WC-type HfS
functional: DFT-LDA
C44: 168.9 GPa
Poisson's ratio (Voigt–Reuss–Hill average): 0.252
longitudinal wave speed cL in a polycrystal: 5.508 km/s
polycrystalline shear wave velocity: 3.170 km/s
Debye temperature from elastic constants: 413.5 K

SnAl2O5 in Pnma
functional: DFT (PBE)
hole effective mass mh* harmonically averaged over directions: 4.296 m0

La2MnAlO6 in R-3
functional: PET-OMat-S (machine-learned potential)
average volume per atom: 11.8 Å³ per atom

Zr3S5Se, sheet
functional: DFT (PBE)
valence band maximum below the vacuum level: 6.19 eV

Cs2NaFeF6 in Fm-3m
functional: r2SCAN meta-GGA
remark: doubtful: the cell isn't fully relaxed
computed band gap: 2.68 eV

marcasite-type OsP2, +0.8% uniaxial strain along [010]
functional: r2SCAN meta-GGA
average volume per atom: 14.9 Å³ per atom
observed: unstrained OsP2 (Pnnm): volume 14.45 Å³/atom (120 K, diffraction)

CoCd3Se2S2 in Amm2, spins alternating (001) planes
functional: DFT (PBE)
average volume per atom: 25.7 Å³ per atom

NbZrN2 in P4/mmm, -3% uniaxial strain along [110]
functional: r2SCAN meta-GGA
average volume per atom: 11.2 Å³ per atom

CsCl-type CdAg
functional: DFT (PBE)
incompressibility: 76 GPa

B1 SrTe, +2.4% uniaxial strain along [001], other dimensions held
functional: DFT-LDA
computed band gap: 1.45 eV
observed: unstrained SrTe (Fm-3m): smallest direct gap 3.6 eV (optical spectroscopy)

zinc-blende SiGe in F-43m
functional: DFT-LDA
remark: without LO-TO splitting
highest phonon wavenumber at q = 0 (without LO–TO splitting): 411 cm⁻¹
observed: Si0.5Ge0.5 (diamond-type random alloy, Fd-3m): highest zone-centre phonon 490 cm⁻¹ (film, 300 K, Raman scattering)

InBiSe2Te in R3m
functional: PBEsol+D3
enthalpy of formation: -0.38 eV per atom